With r2SCAN, quasi-harmonic to first order, we obtain for manganese chromium selenide (MnCrSe2) (C2/m) a r2SCAN-calculated average linear thermal expansivity at T = 300 K of 17.9 ppm/K, a linear thermal expansivity α averaged from 300 K to 1000 K using the r2SCAN meta-GGA of 17.7 ppm/K, an average Grüneisen parameter at 300 K (r2SCAN) of 1.49 and a thermal pressure coefficient αK_T at 300 K calculated with r²SCAN of 2.99 MPa/K.
With r²SCAN, we obtain for niobium gallium carbide (Nb4Ga2C) (Fd-3m) a mean atomic volume of 15 Å³/atom.
With r2SCAN+U with independent particles and r2SCAN+U's gap, we obtain for lutetium copper oxide (LuCuO3) (Ama2) a spread in the absorption edge across light polarizations of 0.06 eV, a high-frequency dielectric constant ε∞ in the independent-particle approximation of 7.80, an α(589 nm) of 34.50 per μm and a maximum theoretical power conversion efficiency (PCE) of a solar absorber layer 50 nm thick of 14.9 %.
Calculations on niobium vanadium oxide (Nb3V2O6) (R3) with r2SCAN+U yield a formation energy from the elements of -2.4 eV atom⁻¹.
Calculations on Si7S4 (I-42m) with r²SCAN yield a formation energy from the elements of -0.3 eV atom⁻¹.
Calculations on lithium beryllium arsenide (LiBeAs) (P4/nmm) with HSE06 yield a computed E_gap of 1.6 eV.
Calculations on La2(SeO3)3 (P-1) with r²SCAN yield a mean atomic volume of 16 Å³/atom. When La2(SeO3)3 (Pnma) is measured, the volume is 15.13 Å³/atom (300 K, diffraction).
With r²SCAN, we obtain for CrGe5Te6Se (R3m) (remark: the magnetic order is undecided) a magnetization M of 0.0 Bohr magnetons per atom.
Calculations on the (001) surface of HfTi3O8 (Cm) with r2SCAN+rVV10 yield an E_surf of 1.0 J m⁻².
With r2SCAN+rVV10, we obtain for Au2SiTe3 (Cc) a mean atomic volume of 28 Å³/atom.
Calculations on silver scandium indium sulfide (Ag2ScInS4) (Imma) with HSE06 yield a magnetization M of 0.0 Bohr magnetons per atom.
With r2SCAN+rVV10, we obtain for Hg2GaCl5 (P2/c) a bulk elastic modulus of 13 GPa.
With HSE06, we obtain for TlBa2BiAsF5 (P3m1) a computed smallest valence-to-conduction band separation at the same k-point of 0.87 eV.
With r2SCAN, from the Fermi surface, we obtain for tantalum vanadium cobalt silicide (TaVCo2Si2) (Pmc21) an average Drude plasma frequency of 1.23 eV.
With HSE06, we obtain for Ag6Cd3Sb4Se9S3 (R3) (temperature: 300) a κph at 300 K along the most thermally conductive direction, from the BTE at the HSE06 level of 0.55 W/(m K), an isotropic average of κl at 300 K in the absence of isotopic disorder (HSE06 Boltzmann transport calculation) of 0.55 W/(m K), a fraction of the scattering of heat-carrying phonons arising from four-phonon (4ph) processes in an HSE06 Boltzmann transport calculation at 300 K of 28.5 %, a κ-weighted median phonon MFP (HSE06, BTE, 300 K) of 50.0 nm, a HSE06 lattice thermal conductivity in the a direction at 300 K from the phonon BTE of 0.55 W/(m K) and a lattice thermal conductivity along the b axis at 300 K from the Boltzmann transport equation with HSE06 of 0.55 W/(m K).
Calculations on monoclinic LaTaO4 (P21/c) with r²SCAN yield a largest principal value of the r2SCAN BTE lattice thermal conductivity tensor at 300 K of 4.19 W/(m K).
With HSE06, we obtain for MnGe7O16 (Immm) a mean atomic volume of 9 Å³/atom.
Calculations on rubidium platinum germanide (Rb2Pt2Ge) (Immm) with r²SCAN yield a formation energy from the elements of -0.3 eV atom⁻¹.
With r2SCAN+rVV10, we obtain for potassium vanadium oxide (KVO3) (Pbcm) (temperature: 300) a κL along c at 300 K (r2SCAN-BTE) of 2.14 W/(m K).
Calculations on 2H-SnS2 with HSE06 yield a computed E_gap of 2.2 eV. As measured, SnS2 (P-3m1) has a band gap of 2.17 eV.
Calculations on the (101) surface of Ra2BiO4 (I4/mmm) with r²SCAN yield an E_surf of 0.5 J m⁻².
Calculations on BiInO3 (Pna21) with HSE06 with spin-orbit coupling yield a HSE06+SOC band gap indirectness (E_dir − Eg) of 0.12 eV.
With r²SCAN, we obtain for the (21-3) face of scandium titanium nitride (Sc7Ti4N12) (P-1) an E_surf of 1.3 J m⁻².
Calculations on CsBi3Ge2As6O24 (P-3) (temperature: 300) with HSE06 yield a κph at 300 K along the most thermally conductive direction, from the BTE at the HSE06 level of 6.18 W/(m K), an isotropic average of κl at 300 K in the absence of isotopic disorder (HSE06 Boltzmann transport calculation) of 4.58 W/(m K), a fraction of the scattering of heat-carrying phonons arising from four-phonon (4ph) processes in an HSE06 Boltzmann transport calculation at 300 K of 7.2 %, a κ-weighted median phonon MFP (HSE06, BTE, 300 K) of 9.6 nm, a HSE06 lattice thermal conductivity in the a direction at 300 K from the phonon BTE of 6.18 W/(m K) and a lattice thermal conductivity along the b axis at 300 K from the Boltzmann transport equation with HSE06 of 6.18 W/(m K).
With a fit to the RPA's screening (on r2SCAN's bands), we obtain for cesium lanthanum indium iodide (CsLaIn4I8) (P1) an inverse range of the dielectric screening of 1.13 Å⁻¹.
With r2SCAN+rVV10, we obtain for ordered Mg5.5Zn0.5NO10H7F4 (P1) a mean atomic volume of 10 Å³/atom.
With HSE06, we obtain for cesium niobium molybdenum telluride (Cs3Nb3MoTe8) (P63/mmc) a computed smallest valence-to-conduction band separation at the same k-point of 0.96 eV and a computed band gap in the presence of spin-orbit coupling of 0.80 eV.
With r²SCAN, we obtain for Hf2CI2 (P-3m1) a bulk elastic modulus of 40 GPa.
Calculations on nickel platinum oxide (NiPtO4) (P2/m) (temperature: 300) with Boltzmann equation in PET-MAD, on a structure that the potential relaxed and DFT didn't yield an average lattice thermal conductivity at 300 K from the Boltzmann transport equation with a machine-learned potential of 37.19 W/(m K), a κph at 300 K along the most thermally conductive direction, from the BTE using a machine learning potential (MLP) of 55.65 W/(m K), a κL along the lowest-κ direction at 300 K (MLIP, BTE) of 24.02 W/(m K), a MLIP-based Boltzmann-transport lattice thermal conductivity anisotropy (highest/lowest direction) at 300 K of 2.32, a Tr(κL)/3 of the isotope-pure crystal at 300 K from the phonon Boltzmann equation with an ML interatomic potential of 37.82 W/(m K) and an average phonon linewidth-to-frequency ratio at 300 K from the Boltzmann transport equation with a machine-learned interatomic potential of 0.71 %.
Calculations on WSi2O6 (C2/c) with r2SCAN+U yield a lowest optical phonon frequency ω_opt(Γ) of 102 1/cm.
Calculations on yttrium carbide (YC) (I41/amd) with r²SCAN yield a magnetization M of 0.0 Bohr magnetons per atom.
Calculations on LiCaAg2SnBi (P-4m2) with r²SCAN yield a ratio of the second-largest to the largest principal plasma energy of 1, a solar-weighted absorptance of a planar surface of 47 %, a light transmittance τv of a layer of thickness 10 nm under daylight illumination of 62 %, a quasi-static Q_LSPR (−ε1/ε2) at 633 nm of 0.27, a reflectance (633 nm) of 37 % and a difference in %R between polarizations (λ = 633 nm) of 6 points.